{"compound": "monoclinic CaN10Si7", "space_group": "Pc", "method": "DFT (r2SCAN)", "V/N [Å3/atom]": 11.8}
{"compound": "Bi3Sb3F22", "space_group": "P1", "method": "hybrid DFT (HSE06)", "E_form [eV per atom]": -2.42}
{"compound": "orthorhombic nickel rhodium oxide Ni5Rh2O8", "space_group": "Immm", "method": "r²SCAN+U", "density [g/cm3]": 7.00}
{"compound": "Li2Hg3Cd6SnTe4Se8", "space_group": "P-4", "method": "r²SCAN+rVV10", "computed bandgap [eV]": 0.79}
{"compound": "hexagonal titanium tin oxide Ti24Sn12O", "space_group": "P-62m", "system": "NM calculation", "method": "DFT (r2SCAN)", "density [g/cm3]": 6.47, "cohesion energy [eV per atom]": 4.64, "Fermi-level density of states [per eV per atom]": 0.788}
{"compound": "trigonal BaO4SiSr", "space_group": "P3", "method": "DFT (r2SCAN)", "V/N [Å3/atom]": 15.7}
{"compound": "LaMoN3", "space_group": "Pna21", "method": "hybrid DFT (HSE06)", "computed bandgap [eV]": 1.73}
{"compound": "CsMg4Sb3", "space_group": "P4/mmm", "method": "r²SCAN+rVV10", "net magnetic moment μ [μ_B/atom]": 0.00}
{"compound": "Hg32Be6RuSbSe40", "space_group": "P2", "method": "r²SCAN+rVV10", "highest magnetic moment on any atom [μB]": 1.40, "magnetisation μ_0M [T]": 0.00, "absolute spin polarisation at the Fermi level [%]": 0.00}
{"compound": "Na3BiO4", "space_group": "P2/c", "method": "hybrid DFT (HSE06)", "computed bandgap [eV]": 2.62, "measured": "band gap = 2.61 eV (monoclinic, powder)"}
{"compound": "PtGeAs", "space_group": "P213", "system": "(111) surface", "method": "DFT (r2SCAN)", "specific surface energy [J m-2]": 0.91}
{"compound": "tetragonal mercury zinc beryllium telluride HgZn6BeTe8", "space_group": "P-42m", "method": "DFT (r2SCAN)", "B_0 [GPa]": 50}
{"compound": "Sr16Ag2Zr3Ti11O46(O2)", "space_group": "P1", "method": "r²SCANh", "net magnetic moment μ [μ_B/atom]": 0.00}
{"compound": "monoclinic potassium protactinium chloride K2PaCl6", "space_group": "P2_1/c", "method": "hybrid DFT (HSE06)", "computed bandgap [eV]": 3.45}
{"compound": "rhombohedral rhodium gallium arsenide Rh7Ga2As3", "space_group": "R-3m", "method": "r²SCAN+rVV10", "V/N [Å3/atom]": 14.7}
{"compound": "TiMo2Sb", "space_group": "P4/nmm", "method": "DFT (r2SCAN)", "V/N [Å3/atom]": 18.8}